DFT results

Within r²SCAN, ordered K$_2$NaP$_{0.5}$As$_{0.5}$ (P$\bar{6}$m2, #187) (constrained to the K$_4$Na$_2$PSb lattice) (remark: without LO-TO splitting) is found to have a top zone-centre optical mode of 159 cm^-1.
Within GGA-PBEsol, Ca$_3$NSb (P6$_3$/mmc, #194) (remark: without LO-TO splitting) is found to have a top zone-centre optical mode of 601 cm^-1.
BaSrCdTeO$_6$ (Cm, #8) was studied in SevenNet-0 (machine-learned potential) (remark: without LO-TO splitting), where its top zone-centre optical mode equals 672 cm^-1.
Ca3In2Ga (Cmmm) was studied in HSE06 (remark: without LO-TO splitting), where its top zone-centre optical mode equals 196 cm^-1.
Within GFN1-xTB (tight binding), ordered Si$_{0.5}$Ge$_{0.5}$ (P3m1, #156) ((0001) biaxial strain, ε$_∥$ = +4.5%, ε$_⊥$ = 0) (remark: without LO-TO splitting) is found to have a top zone-centre optical mode of 295 cm^-1. In the lab, Si0.5Ge0.5 (diamond-type random alloy, Fd-3m) shows a highest zone-centre phonon of 490 cm⁻¹ (film, 300 K, Raman scattering).
Within LDA, Sn$_3$O$_4$ (P2$_1$/c, #14) (remark: without LO-TO splitting) is found to have a top zone-centre optical mode of 701 cm^-1. In the lab, Sn3O4 (monoclinic, P21/c) shows a highest zone-centre phonon of 700 cm⁻¹ (film, 295 K, Raman).
TiSiO$_4$ (F$\bar{4}$3m, #216) ((001) in-plane biaxial strain of -1.5%) was studied in GGA-PBEsol (remark: without LO-TO splitting), where its top zone-centre optical mode equals 1082 cm^-1.
InAl5As3Bi3 (P3m1) (on the lattice of InAl5As3Sb3) was studied in SevenNet-l3i5 (machine-learned potential) (remark: without LO-TO splitting), where its top zone-centre optical mode equals 337 cm^-1.
Within r²SCAN, LiNbO3-type ZnTiO$_3$ (R3c, #161) ((0001) biaxial strain, ε$_∥$ = +3%, ε$_⊥$ = 0) (remark: without LO-TO splitting) is found to have a top zone-centre optical mode of 739 cm^-1.
Within r²SCAN, La$_2$O$_2$Se (P$\bar{3}$m1, #164) (0.5 GPa) (remark: without LO-TO splitting) is found to have a top zone-centre optical mode of 392 cm^-1.
Rb2HfF6 (P-3m1) was studied in r²SCAN (remark: without LO-TO splitting), where its top zone-centre optical mode equals 589 cm^-1.
ordered Ba$_{0.5}$Sr$_{0.5}$HfO$_3$ (Imm2, #44) was studied in MACE-MPA-0 (machine-learned potential) (remark: without LO-TO splitting), where its top zone-centre optical mode equals 768 cm^-1.
Within PET-MAD-S 1.6 (machine-learned potential), K$_2$Li$_4$BiAs (Pmm2, #25) (remark: without LO-TO splitting) is found to have a top zone-centre optical mode of 424 cm^-1.
Within PET-OMat-S (machine-learned potential), TiTa$_2$W$_5$ (I4/mmm, #139) (remark: without LO-TO splitting) is found to have a top zone-centre optical mode of 267 cm^-1.
Au$_4$Al$_3$ (I4/mmm, #139) was studied in GGA-PBEsol (remark: without LO-TO splitting), where its top zone-centre optical mode equals 348 cm^-1.
Ti$_3$Zn$_2$Al (Cmmm, #65) was studied in HSE06 (remark: without LO-TO splitting), where its top zone-centre optical mode equals 322 cm^-1.